LiMgSb (P4/nmm) | optB88-vdW | bulk modulus B_0: 39 GPa
Ru2NbSr3O9 (Cmmm), +1% (001) biaxial strain | GGA-PBE | average volume per atom: 13 Å³ per atom
Ga4In3P2As5 (R3m) | GGA-PBEsol | average volume per atom: 24 Å³ per atom
Ga3P2As (P3m1), -1.6% (0001) biaxial strain | GGA-PBEsol | strain along the (0001) plane normal: 0.739 %
SnZn2O4 (Pbam), with the lattice vectors of Cd2SnO4 | GGA-PBEsol | average nearest-neighbor distance ⟨d_NN⟩: 2.048 Å | average nearest-neighbor distance at the 6-coordinate Zn site: 2.454 Å
ordered Cs0.5Li0.5PbBr3 (P4/mmm) | PBE+D3 | effective mass of electrons: 0.19 m₀
Ni3NaF7 (Imma) | PBE+U | length of lattice vector a: 7.010 Å | unit-cell parameter b: 10.44 Å | unit cell dimension c: 7.209 Å
GeSi2 (I-4m2), +2% [001] uniaxial strain, lateral dimensions fixed | GLLB-SC | theoretical band gap: 0.9 eV
GaGe (F-43m) | GGA-PBE | electronic DOS in a window of about ±0.2 eV centered on the Fermi energy: 0.617 states/eV per atom | Fermi velocity averaged over the Fermi surface: 7.219 10⁵ m/s
Mg2AgCd (Fm-3m), -1% uniaxial strain along [111] | GGA-PBEsol | electronic DOS in a window of about ±0.2 eV centered on the Fermi energy: 0.274 states/eV per atom | Fermi velocity averaged over the Fermi surface: 12.58 10⁵ m/s | E_strain: 0.779 meV per atom | uniaxial stress (tension positive): -1.242 GPa
WO3 (Pm-3m) | GGA-PBE | theoretical minimum direct energy gap: 1.645 eV [measured: WO3 (P21/c): smallest direct gap 3.5 eV (direct optical gap, photoelectrochemical)]
C15 Al2Sc (Fd-3m) | DFT-LDA | electronic DOS in a window of about ±0.2 eV centered on the Fermi energy: 0.605 states/eV per atom
AlAu2 (P63/mmc) | r2SCAN+rVV10 | electronic DOS in a window of about ±0.2 eV centered on the Fermi energy: 0.218 states/eV per atom
MnCuO2 (P-1), under 3 GPa pressure | GGA-PBE | highest spin moment of any atom: 3.524 μ_B [measured: MnCuO2 (triclinic, magnetically ordered, P-1) at ambient pressure: ordered moment 3.05 μB (powder, for Mn, earlier neutron diffraction)]
TlYOSe (Pmm2), -0.8% (010) biaxial strain | GGA-PBEsol | effective mass of electrons: 0.43 m₀
Co2CuLiO4 (C2/m) | GGA-PBEsol | average nearest-neighbor distance at the 6-coordinate Cu site: 2.500 Å
ideal β-cristobalite GeO2 | GGA-PBEsol | theoretical density: 2.768 g/cc | average nearest-neighbor distance ⟨d_NN⟩: 1.721 Å | length of lattice vector a: 7.948 Å | average nearest-neighbor distance at the 4-coordinate Ge site: 1.721 Å [measured: GeO2 (phase not stated): density 4.228 g/cm³ (given as specific gravity)]
CdGeNP (P3m1) | GGA-PBE | theoretical band gap: 0.4 eV
NiCoGeSi (P21) | DFT-LDA | electronic DOS in a window of about ±0.2 eV centered on the Fermi energy: 0.428 states/eV per atom
VLaGe3 (P63/mmc) | GGA-PBE | average volume per atom: 20 Å³ per atom
In3AsSb2 (I-4m2) | r2SCAN meta-GGA | average volume per atom: 33 Å³ per atom
ordered AlP0.2As0.8 (R3m), -1% (0001) biaxial strain | PET-OMat-S (machine-learned potential) | average volume per atom: 23 Å³ per atom
MnSe (Fm-3m) | GGA-PBE (remark: not the ground state) | electronic DOS in a window of about ±0.2 eV centered on the Fermi energy: 0.519 states/eV per atom | Fermi velocity averaged over the Fermi surface: 5.344 10⁵ m/s | electron spin polarization in an energy window around E_F: -9.33 % | highest spin moment of any atom: 4.051 μ_B
PtRu9 (P-6m2), under 4.5 GPa pressure | GGA-PBEsol | average volume per atom: 13 Å³ per atom